We ran MACE-MPA-0+D3(BJ) (machine-learned potential) on hexagonal potassium molybdenum chloride K3Mo2Cl9 [P6_3/mmc, No. 194] (+2.4% biaxial strain in the (0001) plane) and found that its volume is 26.9 Å³/atom. Experimentally, unstrained K3Mo2Cl9 (P63/m) has a volume of 25.91 Å³/atom (diffraction).
When orthorhombic indium lithium oxide InLiO [Pmmm, No. 47] (at 15 GPa) is calculated with PBEsol, the volume is 11.5 Å³/atom.